NaBiF2Br2 (P4mm) (cell parameters taken from NaBiF2Cl2) was studied in PBE, where its calculated band gap equals 1.81 eV.
Ba2CuTe3 (P-6) was studied in SevenNet-l3i5 (machine-learned potential), where its ΔEf equals -0.93 eV atom⁻¹.
Within SevenNet-l3i5 (machine-learned potential), Ge2Sb2Se2Te3 (Cm) (-0.75% (100) biaxial strain) is found to have an atomic volume of 29.6 A^3/atom.
Ge3Si3N8 (R3) (cell parameters taken from Zr3Si3N8) was studied in HSE06@PBE, where its calculated band gap equals 1.71 eV.
Within PET-OMAD-S (machine-learned potential), CdPbS2 (R3m) (cell parameters taken from CdHgS2) (remark: without LO-TO splitting) is found to have a highest Γ-point phonon frequency of 333 cm-1.
Within PBEsol, PdZnPb2O6 (R3) is found to have a frequency of the lowest Γ-point optical mode (negative values denote imaginary frequencies) of 84.85 cm-1.
AgCuCoSn (F-43m) (under 10 GPa pressure) was studied in PBEsol, where its length of lattice vector a equals 6.045 Å, its mass per unit volume equals 10.50 g/cc and its mean nearest-neighbour distance equals 2.618 Å.
Within PBEsol, Cu2AlGaO4 (P-3m1) is found to have an electron effective mass m* of 0.54 m_e.
GeSiO4 (Cmmm) was studied in revPBE+D3(BJ), where its calculated minimum direct band gap equals 3.103 eV.
Within Stillinger-Weber (force field), Zn6S3Se2Te (P3m1) is found to have a frequency of the lowest Γ-point optical mode (negative values denote imaginary frequencies) of 39.94 cm-1.
PbGeSi4N8 (R3m) was studied in HSE06@PBE, where its calculated band gap equals 1.99 eV.
Within PET-OMAD-S (machine-learned potential), Si4C3Ge (Cm) (+2% uniaxial deformation along [001]) is found to have an atomic volume of 12.6 A^3/atom.
Within PBE, Ba2CoMoO6 (Fm-3m) is found to have a DOS near EF (about ±0.2 eV) of 0.469 states/eV per atom and a spin polarization near the Fermi level of -99.93 %.
α-Si3N4 (P31c) (+1% (11-20) biaxial strain) was studied in GFN1-xTB (tight binding), where its atomic volume equals 11.6 A^3/atom. Experimentally, unstrained Si3N4 (P31c) has a volume of 10.49 Å³/atom (diffraction).
Within PET-OMat-S (machine-learned potential), CsLaSi4 (Pmmm) is found to have a G_Hill of 20.55 GPa and a Young's modulus (Voigt–Reuss–Hill average) of 51.43 GPa.
MgGe2TeO6 (Fm-3m) was studied in r²SCAN (remark: doubtful), where its direction-averaged hole mass mh (harmonic mean) equals 1.296 m_e.
Au2AsPO8 (C2) (+0.5% (001) biaxial strain) was studied in HSE06@PBE, where its calculated band gap equals 3.49 eV.
Within HSEsol, TiV3O6 (R3) (+1% (0001) biaxial strain) is found to have a calculated band gap of 0.00 eV.
Within PBEsol, Cd2Zn3S3Te2 (R3m) (+0.5% biaxial strain in the (11-20) plane) is found to have a calculated band gap of 0.00 eV.
Co3Ag3Sn2 (R3m) was studied in RPBE, where its DOS near EF (about ±0.2 eV) equals 0.739 states/eV per atom, its spin polarization near the Fermi level equals -47.51 % and its largest atomic spin magnetic moment equals 1.620 μ_B.
Within GW (G0W0@PBEsol), SrPbZr2O6 (Pmm2) (+1.6% equibiaxial strain in (010), other strain components zero) is found to have a calculated minimum direct band gap of 4.458 eV.
SrSnN2 (P4/nmm) (at 20 GPa) was studied in optB88-vdW, where its calculated minimum direct band gap equals 1.039 eV.
Within PBE, Mn2Ir2SnSi (Pmn2_1) is found to have a ΔEf of -0.23 eV atom⁻¹.
Within PW91, rhombohedral Sb (R-3m) (remark: doubtful) is found to have a DOS near EF (about ±0.2 eV) of 0.083 states/eV per atom.
Within PBEsol, Nb (under 12 GPa pressure) is found to have an atomic volume of 16.5 A^3/atom. In the lab, Nb (Im-3m) at ambient pressure shows a volume of 17.98 Å³/atom (diffraction).
Within r²SCAN, MgCdZnO3 (Cm) (+1.5% (001) biaxial strain) is found to have a length of lattice vector a of 12.53 Å, a b lattice parameter of 3.391 Å, a c-axis length of 7.864 Å, a mass per unit volume of 5.156 g/cc, a mean nearest-neighbour distance of 2.009 Å and a shortest bond length from Mg to its first coordination sphere of 1.954 Å.
γ-TiAl (P4/mmm) was studied in EAM (force field), where its atomic volume equals 16.7 A^3/atom.
MoAs2 (C2/m) (+1.8% shear strain between [001] and [010]) was studied in r²SCAN, where its DOS near EF (about ±0.2 eV) equals 0.323 states/eV per atom, its elastic strain energy equals 1.288 meV/atom and its τ_shear equals 1.352 GPa.
K2SBr3I3 (R3m) was studied in PET-OMat-S (machine-learned potential), where its ΔEf equals -0.79 eV atom⁻¹.
BaSrHfZrO6 (Pmmm) was studied in PBE0@PBE, where its calculated band gap equals 5.97 eV.
Al8Se5S3 (Pm) was studied in PBE+D3(BJ), where its atomic volume equals 23.5 A^3/atom.
CoH (Fm-3m) was studied in PBE, where its DOS near EF (about ±0.2 eV) equals 0.600 states/eV per atom, its avg. Fermi velocity vF equals 3.545 10⁵ m/s, its spin polarization near the Fermi level equals -58.80 % and its largest atomic spin magnetic moment equals 1.302 μ_B. In the lab, it shows an ordered moment of 1.3 μB (powder, for Co).